Simulation summary

| formula | symmetry | system | expt. | theory | remark | result |
|---|---|---|---|---|---|---|
| Cr4BC | P4/mbm, tetragonal | - | - | HSE12s | - | calculated band-gap energy 0.00 eV |
| C18H14N2S4 | P2_1/c, monoclinic | +0.5% biaxial strain parallel to (100) | - | r2SCAN+D4 | doubtful | orientationally averaged effective hole mass (harmonic average) 5.037 m_0 |
| Al3Ru4Nb | Cmmm, orthorhombic | -1.6% biaxial strain parallel to (100) | - | PBEsol+DMFT | - | calculated band-gap energy 0.00 eV |
| NiTa4 | I4/m, tetragonal | - | - | r2SCAN | - | theoretical density 15.59 g/cm3; mean nearest-neighbor separation 2.750 Å; lattice constant a 7.097 Å; unit cell dimension c 3.309 Å; average Ni-site bond length (8 nearest neighbors) 2.750 Å |
| InMn2Ta | P4/mmm, tetragonal | ferromagnetically ordered | - | r2SCAN | - | magnetic moment per atom 1.35 μB/atom |
| LaGeTaO6 | P4_2nm, tetragonal | - | - | SevenNet-0 (machine-learned potential) | - | softest optical mode frequency at q = 0 (negative if unstable) 14.65 1/cm |
| Ti5WIr4 | P4/mmm | - | - | r2SCAN | doubtful: it includes the strain energy of another functional's geometry | enthalpy of formation -0.76 eV atom⁻¹ |
| Pd2FeMn | I4/mmm, tetragonal | in the unit cell of TiFePd2 | - | HSE06 | - | B0 148 GPa |
| ZnSiP2 | Pna21 | -0.75% uniaxial strain along [100] | unstrained ZnSiP2 (chalcopyrite, I-42d): band gap = 2.1 eV | HSE06 | - | calculated band-gap energy 2.17 eV |
| Ru4Pt5Rh | P4/mmm, tetragonal | - | - | r2SCAN | - | enthalpy of formation 0.05 eV atom⁻¹ |
| Zr8OsRu | P-1 | +1.6% uniaxial strain along [001] | - | HISS | - | density of states within about 0.2 eV of the Fermi energy 0.887 states/eV per atom |
| Ge4Sb2S7 | R-3m | -3% uniaxial strain along [1-100] | - | r2SCAN+rVV10 | - | lattice constant a 3.755 Å; unit cell dimension c 65.84 Å; theoretical density 4.615 g/cm3; mean nearest-neighbor separation 2.633 Å; shortest Ge–X distance (X in the first shell) 2.634 Å; longest Ge–neighbour distance in the first coordination sphere 2.701 Å |
| Nb2TiGe2 | P4/mbm, tetragonal | - | - | r2SCAN | - | calculated band-gap energy 0.00 eV |
| Sn4CuCo2Ni | C2/m, monoclinic | - | - | SevenNet-l3i5 (machine-learned potential) | without LO-TO splitting | top zone-centre optical mode 237 1/cm |
| CsCrAs2S7 | C2 | - | - | SevenNet-l3i5 (machine-learned potential) | not the ground state | enthalpy of formation -0.41 eV atom⁻¹ |
| ordered Ba0.5Sr0.5ZrO3 | Amm2, orthorhombic | +1% biaxial strain parallel to (100) | - | PBEsol | doubtful: the result may have an error that comes from the set-up or the analysis | orientationally averaged effective hole mass (harmonic average) 1.385 m_0 |
| Zr4C | Pm-3m | - | - | PET-OMat-S (machine-learned potential) | - | G_VRH 49.08 GPa; E_VRH 129.3 GPa; elastic constant C11 183.8 GPa; elastic constant C12 85.45 GPa; elastic constant C44 49.02 GPa; Poisson's ratio (Hill) 0.318 |
| SnU | Pm-3m, cubic | - | - | MACE-MPA-0 (machine-learned potential) | - | enthalpy of formation 0.15 eV atom⁻¹ |
| ordered ZnSe0.2Te0.8 | Cm, monoclinic | +3% [001] uniaxial strain | - | r2SCAN | - | lattice constant a 14.15 Å; length of lattice vector b 4.240 Å; unit cell dimension c 10.74 Å; theoretical density 5.476 g/cm3; mean nearest-neighbor separation 2.583 Å; shortest Te–X distance (X in the first shell) 2.638 Å |
| FeHgC4N4S4 | I-4, tetragonal | - | - | LAK | doubtful: it includes the strain energy of another functional's geometry | enthalpy of formation 0.06 eV atom⁻¹ |
| ordered Mg0.25Zn0.75Te | P-4m2, tetragonal | - | Mg0.25Zn0.75Te (alloy, F-43m): band gap = 2.4 eV (UV-vis-NIR transmittance) | HSE06 | - | calculated band-gap energy 2.45 eV |
| TaS2 | - | nanosheet, uniaxially strained in-plane by +2.4%, normal to a shortest lattice vector | - | PBEsol | - | vacuum work function 5.97 eV |
| Ni5PtFeMn | Amm2, orthorhombic | - | - | SCAN+rVV10 | - | density of states within about 0.2 eV of the Fermi energy 0.425 states/eV per atom; spin polarization near the Fermi level -32.46 %; largest on-site spin moment 3.683 μ_B |
| 1T-PdSe2 | - | C2/m starting geometry | - | r2SCAN-L | doubtful: it includes the strain energy of another functional's geometry | energy relative to the Pnnm phase -33.46 meV atom⁻¹ |